DFT results

Mn6IrNi [P4/mmm]; MACE-MPA-0 (machine-learned potential); V/N: 11.9 Å³ per atom
face-centered cubic Co, AFM, alternating (111) planes; r2SCAN meta-GGA; V/N: 11.1 Å³ per atom; vs lab value: Co (Fm-3m): volume = 11.13 Å³/atom (291 K, diffraction)
cubic AlInO3 [Pm-3m], under 3 GPa; PBE+D3(BJ); V/N: 9.9 Å³ per atom
monoclinic In3NP2 [Pm]; PET-OMat-S (machine-learned potential); V/N: 22.5 Å³ per atom
wurtzite BeS [P63mc]; r2SCAN meta-GGA; V/N: 14.5 Å³ per atom
rock-salt ScN [Fm-3m]; DFT-LDA; V/N: 10.9 Å³ per atom; vs lab value: volume = 11.46 Å³/atom (diffraction)
monoclinic ZnCd2MgTe4 [Pm], under 6 GPa; r2SCAN meta-GGA; V/N: 29.6 Å³ per atom
C40 TaSi2 [P6422]; DFT (PBEsol); V/N: 14.3 Å³ per atom; vs lab value: volume = 14.47 Å³/atom (diffraction)
orthorhombic ordered In0.5Ga0.5Se [I222], under biaxial strain of +3.6% in the (001) plane; PET-OMAD-S (machine-learned potential); V/N: 25.5 Å³ per atom
rhombohedral FeCrO3 [R3c]; vdW-DF-cx; V/N: 9.6 Å³ per atom
trigonal GaBaGeH [P3m1]; MACE-MPA-0 (machine-learned potential); V/N: 21.6 Å³ per atom
orthorhombic Cr2WSi6 [C222], under biaxial strain of -1% in the (001) plane; DFT (PBEsol); V/N: 12.1 Å³ per atom
tetragonal Zr3NbO8 [I4/mmm], under 4.5 GPa; PET-OMAD-S (machine-learned potential); V/N: 10.5 Å³ per atom
hexagonal WZrN2 [P-6m2], under 7.5 GPa; DFT (PBEsol); V/N: 10.6 Å³ per atom
orthorhombic AlTlPAs [Pmm2]; PET-OMat-S (machine-learned potential); V/N: 25.7 Å³ per atom
Fe5Ni [P-6m2]; MACE-MPA-0 (machine-learned potential) (remark: not the ground state); V/N: 11.5 Å³ per atom